Simulation summary

Task: estimate the DFT-r2SCAN result for GaN (gallium nitride) (-0.75% biaxial strain parallel to (0001)).
Answer: computed minimum direct band gap 2.549 eV
Measurements on unstrained GaN (P63mc) find a band gap of 3.42 eV (direct).

Task: estimate the MS2 result for Cs2AgBiBr6 (cesium silver bismuth bromide) [Fm-3m] (at a pressure of 6 GPa).
Answer: computed minimum direct band gap 2.457 eV
Measurements on Cs2AgBiBr6 (Fm-3m) find a smallest direct gap of 2.5 eV (film, optical absorption).

Q: What does PBEsol+D3(BJ) give for SrMg2Bi2 [P-3m1]?
A: The computed minimum direct band gap is 0.602 eV.

Task: estimate the DFT-PBEsol result for hexagonal sodium phosphide (-2% biaxial strain parallel to (0001)).
Answer: computed minimum direct band gap 0.496 eV

Task: estimate the mBJ result for antifluorite sodium sulfide [Fm-3m].
Answer: computed minimum direct band gap 5.094 eV

Q: What does GW (G0W0 from PBE) give for Ga2NP [Pmc2_1]?
A: The computed minimum direct band gap is 0.987 eV.

Q: What does DFT-HSE06 give for antifluorite rubidium telluride [Fm-3m] (under uniaxial strain of -1% in the [001] direction)?
A: The computed minimum direct band gap is 2.792 eV.

Task: estimate the r2SCAN+D3(BJ) result for 2H-SnS2 [P-3m1] (-0.5% biaxial strain in the (0001) plane).
Answer: computed minimum direct band gap 2.265 eV
As measured, unstrained SnS2 (P-3m1) has a smallest direct gap of 2.88 eV (optical measurement).

Task: estimate the DFT-PBEsol result for AlBAs2 [P-4m2] (under uniaxial strain of +0.5% in the [100] direction).
Answer: computed minimum direct band gap 0.542 eV

Q: What does GW (G0W0 from PBE) give for zinc-blende AlP [F-43m] (+3% biaxial strain in the (001) plane)?
A: The computed minimum direct band gap is 3.750 eV.
In experiments on unstrained AlP (F-43m), the smallest direct gap is 3.56 eV (300 K).

Q: What does GW (G0W0 from PBE) give for half-Heusler lithium zinc arsenide [F-43m] (at a pressure of 12 GPa)?
A: The computed minimum direct band gap is 2.315 eV.
Experiment gives LiZnAs (F-43m) at ambient pressure a band gap of 1.51 eV (300 K, optical absorption edge).

Q: What does HSE06@PBE give for diamond (carbon) (at a pressure of 8 GPa)?
A: The computed minimum direct band gap is 7.008 eV.
When C (diamond, Fd-3m) at ambient pressure is measured, the smallest direct gap is 7.3 eV (Γ25'v to Γ15c).

Task: estimate the HSE06@PBE result for rock-salt barium selenide [Fm-3m] (at a pressure of 6 GPa).
Answer: computed minimum direct band gap 2.601 eV
As measured, BaSe (NaCl structure, Fm-3m) at ambient pressure has a smallest direct gap of 3.66 eV (2 K, at X).

Q: What does HSE06@PBE give for MgCd2Te3 [P3m1]?
A: The computed minimum direct band gap is 1.865 eV.

Q: What does DFT (LDA) give for ZnS (zinc sulfide) [F-43m] (fixed ZnSe cell)?
A: The computed minimum direct band gap is 1.318 eV.
In experiments on unstrained ZnS (zincblende, F-43m), the band gap is 3.66 eV (300 K, direct).

Task: estimate the DFT-PBE result for wurtzite magnesium selenide [P6_3mc] (+1% biaxial strain parallel to (0001)).
Answer: computed minimum direct band gap 2.561 eV
Experimentally, unstrained MgSe (zincblende, F-43m) has a band gap of 4.0 eV.

Q: What does DFT-HSE06 give for MgHgS2 [P-4m2] (+2% biaxial strain parallel to (001))?
A: The computed minimum direct band gap is 2.085 eV.

Q: What does GLLB-SC give for MgZnSe2 [P6_3mc]?
A: The computed minimum direct band gap is 2.942 eV.

Task: estimate the AM05 result for CsAu (cesium auride) [Pm-3m] (+2.4% biaxial strain parallel to (110)).
Answer: computed minimum direct band gap 1.532 eV

Q: What does GW (G0W0 from LDA) give for brucite MgH2O2 [P-3m1] ((0001) biaxial strain, ε_∥ = +3%, ε_⊥ = 0)?
A: The computed minimum direct band gap is 7.243 eV.

Q: What does PBE0@PBE give for MgO [Fm-3m] (-1% biaxial strain in the (110) plane)?
A: The computed minimum direct band gap is 7.309 eV.
When unstrained MgO (Fm-3m) is measured, the band gap is 7.8 eV.

Task: estimate the GW (G0W0 from PBE) result for BeTe [F-43m] (at 2 GPa).
Answer: computed minimum direct band gap 4.687 eV
When BeTe (zinc blende, F-43m) at ambient pressure is measured, the smallest direct gap is 4.1 eV (300 K, optical reflection).

Task: estimate the SCAN result for rock-salt lead selenide [Fm-3m] (under uniaxial strain of +3% in the [001] direction).
Answer: computed minimum direct band gap 0.611 eV
In the lab, unstrained PbSe (rocksalt, Fm-3m) shows a smallest direct gap of 0.29 eV (300 K).

Q: What does DFT-HSE06 give for BeZnS2 [P-4m2] (under uniaxial strain of -2.4% in the [001] direction)?
A: The computed minimum direct band gap is 4.094 eV.